Task: estimate the HSE06 result for HfO2 (space group Pbca).
Answer: HSE06 I_IR of the most intense line 679 km/mol per formula unit, volume-normalised total infrared band strength at the HSE06 level 87.63 km/mol per Å³, fraction of the total IR intensity in the strongest line (HSE06) 22 % and HSE06 maximum zone-center phonon frequency without the non-analytical term correction 797 1/cm
Measurements on HfO2 (monoclinic, P21/c) find a highest zone-centre phonon of 774 cm⁻¹ (highest Raman-active mode, Raman spectroscopy).

Task: estimate the r2SCAN+U result for the (10-1) surface of CmTi2O6 (space group C2/m) (on: anion).
Answer: H adsorption energy at an anion site -1.88 eV

Q: What does r2SCAN give for the (10-11) surface of Ba13Au14As14 (space group P-3)?
A: The work function is 3.51 eV.

Q: What does r2SCANh give for MgUHf22O24N16 (space group Pm)?
A: The formation energy is -2.94 eV per atom.

Q: What does r2SCAN give for Zr4As5 (space group R-3m)?
A: The net spin moment is 0.00 Bohr magnetons per atom.

Task: estimate the r2SCAN result for NiCu7Al6 (space group R-3m).
Answer: average volume per atom 12.5 Å³ per atom

Task: estimate the r2SCAN+rVV10 result for AlPS4 (space group C2/m) (non-spin-polarized).
Answer: average volume per atom 20.3 Å³ per atom
Measurements on AlPS4 (P222) find a volume of 23.99 Å³/atom (diffraction).

Q: What does r2SCAN+rVV10 give for Ag2ThI6 (space group C2/m)?
A: The calculated energy gap is 2.79 eV.